{"formula": "NbV2Sb", "sg": "Ama2", "xc": "r2SCAN", "formation enthalpy [eV per atom]": -0.26}
{"formula": "TaAu5", "sg": "P-62m, hexagonal", "xc": "r2SCAN", "formation enthalpy [eV per atom]": -0.03}
{"formula": "C12H16CdN2O8", "sg": "C2/m, monoclinic", "case": "at 1.5 GPa", "experiment": "C12H16CdN2O8 (C2/m) at ambient pressure: volume = 9.86 Å³/atom (293 K, diffraction)", "xc": "HSE06+D3(BJ)", "volume [Å³ per atom]": 8.9}
{"formula": "Be2SSe", "sg": "I-42d", "xc": "PBEsol", "remark": "doubtful", "m_e* [m0]": 0.35}
{"formula": "Cr2PdTe6", "sg": "P-31m, trigonal", "case": "at 4 GPa", "xc": "PBEsol+DMFT", "max. long-lived d moment (PM state) [Bohr magnetons]": 2.937, "max. instantaneous d moment [Bohr magnetons]": 3.234}
{"formula": "C6H28N6S6Si2", "sg": "P-1, triclinic", "xc": "r2SCAN", "formation enthalpy [eV per atom]": -0.35}
{"formula": "KBaP", "sg": "F-43m, cubic", "xc": "PET-MAD-S 1.6+D3(BJ) (machine-learned potential)", "incompressibility [GPa]": 27}
{"formula": "NaGaTe2", "sg": "P-4m2, tetragonal", "xc": "WC", "lowest photon energy hν with α ≥ 10 μm⁻¹ [eV]": 2.255, "reflectivity at 589 nm [%]": 27.95, "index of refraction at 589 nm": 3.206, "Im(ñ) at 589 nm": 0.332, "index of refraction at 193 nm": 1.419, "Im(ñ) at 193 nm": 2.127}